When Pt3Ni5 in P4/mmm is calculated with PET-OMat-S (machine-learned potential), the cell volume per atom is 12.7 Å3/atom. When HgBe₃S₃Te in R3m is calculated with LAK (remark: doubtful: it includes the strain energy of another functional's geometry), the formation energy is -0.75 eV atom⁻¹. When TiSnS₂Se₂ in C2/m (+0.8% equibiaxial strain in (100)) is calculated with r2SCAN+rVV10, the density of electronic states g(E) within roughly 0.2 eV on either side of the Fermi level is 0.193 states/eV per atom, the strain energy Es is 1.090 meV per atom and the direction-averaged in-plane stress σip (positive for tension) is 0.943 GPa. When the Ta-Pt-Ni compound Ta₃Pt₂Ni in P2₁/m (fixed Zr₃Pt₂Ni cell) is calculated with PBEsol, the density of electronic states g(E) within roughly 0.4 eV on either side of the Fermi level is 0.878 states/eV per atom. When SiSe2 (Ibam) is measured, the volume is 28.25 Å³/atom (diffraction). When silicon diselenide (SiSe₂) in P3̄m1 is calculated with r2SCAN+D3(BJ), the cell volume per atom is 21.5 Å3/atom. When MnCu₄ZnGaSn in P4/mmm is calculated with MACE-MPA-0 (machine-learned potential) (remark: without LO-TO splitting), the highest-frequency Γ mode without LO–TO splitting is 214 1/cm. When VW₄Ge₃ (vanadium tungsten germanide) in I4/mcm (-1.5% equibiaxial strain in (001)) is calculated with SevenNet-0 (machine-learned potential), the cell volume per atom is 14.9 Å3/atom. We ran PBEsol+DMFT on LaNi₇O₁₂ (lanthanum nickel oxide) in Im3̄ (fixed LuNi₇O₁₂ cell) and found that its largest persistent d-electron local moment in the paramagnet is 1.105 μB and its maximum equal-time d-shell moment is 1.425 μB. We ran r2SCAN on RuCuPtAl in F-43m and found that its cell volume per atom is 13.9 Å3/atom. We ran GAM on SrNiMnGe₂ (strontium nickel manganese germanide) in I4̄m2 (-1.5% equibiaxial strain in (110)) (remark: doubtful) and found that its cell volume per atom is 19.2 Å3/atom. As measured, CoGe (P213) has a band gap of 0 eV (metallic, no gap). When cobalt monogermanide (CoGe) in P6₃/mmc (wurtzite starting geometry) is calculated with HSE12s, the computed electronic band gap is 0.00 eV. When Ag₃AuZn₂O₈ (silver gold zinc oxide) in P1̄ (fixed Ag₃AuCd₂O₈ cell) is calculated with optB88-vdW, the computed direct band gap is 1.029 eV. Measurements on unstrained Pd0.5Co0.5 (alloy) find a band gap of 0 eV (metallic, no gap). We ran PBEsol+SOC on CoPd in Pmma (+3% biaxial strain in the (001) plane) and found that its computed electronic band gap is 0.00 eV. When HfSeCl₂ in R3m is calculated with RPA@r2SCAN, the formation energy is -1.14 eV atom⁻¹. We ran r2SCAN on Ti4GaC2Se in P-6m2 and found that its cell volume per atom is 13.6 Å3/atom. When ZrSnSi₂O₈ in I4̄ (+3% equibiaxial strain in (001)) is calculated with r2SCAN (remark: doubtful), the harmonic average of the effective mass of holes over crystal directions is 3.165 m₀. We ran PET-OMAD-S+D3(BJ) (machine-learned potential) on zircon-type scandium vanadate in I4₁/amd (+3% equibiaxial strain in (001)) and found that its strain energy Es is 16.56 meV per atom and its direction-averaged in-plane stress σip (positive for tension) is 7.291 GPa. Experiment gives HgO (Imm2) a volume of 16.13 Å³/atom (diffraction). We ran r2SCAN on mercury(II) oxide (HgO) in R3m and found that its cell volume per atom is 17.6 Å3/atom. When the Ca-Cu-Zn compound Ca₄Cu₃Zn in Pmm2 is calculated with PBEsol, the density of electronic states g(E) within roughly 0.2 eV on either side of the Fermi level is 0.603 states/eV per atom. When CoPd₅Si₃ (cobalt palladium silicide) in I4̄m2 is calculated with vdW-DF-cx, the formation energy is -0.48 eV atom⁻¹. We ran r2SCAN on ordered Ni₂CuIn₀.₅Ga₀.₅ in I4/mmm (fixed Pt₄Cu₂InGa cell) and found that its density of electronic states g(E) within roughly 0.2 eV on either side of the Fermi level is 0.420 states/eV per atom and its largest on-site spin moment is 0.000 μB. We ran OFR2 on manganese(II) perrhenate (MnRe₂O₈) in P3̄m1 (+0.5% equibiaxial strain in (0001)) (remark: not the ground state) and found that its computed electronic band gap is 1.55 eV. When Zr₂InN (zirconium indium nitride) in R3m (fixed Ti₂InN cell) is calculated with r2SCAN, the density of electronic states g(E) within roughly 0.2 eV on either side of the Fermi level is 0.383 states/eV per atom and the mean Fermi speed is 4.311 10⁵ m/s. We ran HSE06+D3(BJ) on alpha-Bi₂SeO₅ in Aem2 ([001], [100] shear strain component = +5.4%) and found that its electron effective mass m* is 0.66 m₀. When CrGaBr₂F in P4/mmm (ferromagnetically ordered) is calculated with PBEsol+SOC, the computed electronic band gap is 0.00 eV. When K2LiAlH6 in Fm-3m is calculated with LAK, the cell volume per atom is 11.8 Å3/atom. When ordered ZnSe₀.₂Te₀.₈ in Cm (ε_[001] = +2%, uniaxial) is calculated with CHGNet 0.3.0 (machine-learned potential), the cell volume per atom is 28.5 Å3/atom. We ran WC on the Mg-Li-Ag compound Mg₃LiAg₂ in P4/mmm and found that its formation energy is -0.21 eV atom⁻¹. We ran HSE06+D3 on C10H2F4O2S in P-1 and found that its electron effective mass m* is 1.02 m₀. We ran MACE-MPA-0 (machine-learned potential) on CoTi₂Te₄ (cobalt titanium telluride) in C2/m and found that its formation energy is -0.56 eV atom⁻¹. When the Pd-Cu compound Pd₃Cu₂ in R3̄m is calculated with MACE-MPA-0 (machine-learned potential) (remark: without LO-TO splitting), the highest-frequency Γ mode without LO–TO splitting is 231 1/cm. When the Ca-Ir-Pd-Zn compound Ca₂IrPdZn in Imm2 is calculated with r2SCAN, the computed electronic band gap is 0.00 eV.